{"compound": "Zn4Co3Rh", "space_group": "P4/mmm", "system": "on the lattice of RhPt3Zn4", "method": "r2SCAN meta-GGA", "remark": "doubtful; without LO-TO splitting", "highest-frequency Γ mode without LO–TO splitting [cm-1]": 205}
{"compound": "calcite calcium carbonate", "measured": "volume = 12.27 Å³/atom (diffraction)", "method": "DFT-LDA", "mean atomic volume [Å³ per atom]": 11.6}
{"compound": "TiSnPtSe6", "space_group": "P312", "method": "r²SCAN+rVV10", "m_h* (harmonic average over directions) [m_e]": 0.592}
{"compound": "SO2 (sulphur dioxide)", "space_group": "P2_12_12_1", "method": "PBEsol+D3(BJ)", "calculated energy gap [eV]": 2.86}
{"compound": "TaRbSI4", "space_group": "C2", "method": "vdW-DF3-opt2", "calculated min. direct gap [eV]": 1.301}
{"compound": "ordered Ge0.25Si0.75", "space_group": "P-4m2", "method": "GW (G₀W₀@PBE)", "calculated min. direct gap [eV]": 1.107}
{"compound": "ε-tantalum mononitride", "space_group": "P-62m", "system": "at 6 GPa", "measured": "TaN (ε, hexagonal, P-62m) at ambient pressure: band gap = 0 eV (a metal, no gap)", "method": "HISS", "calculated energy gap [eV]": 0.00}
{"compound": "Sc2In2AlN5", "space_group": "R3m", "system": "at 2 GPa", "method": "DFT (PBEsol)", "mean atomic volume [Å³ per atom]": 11.1}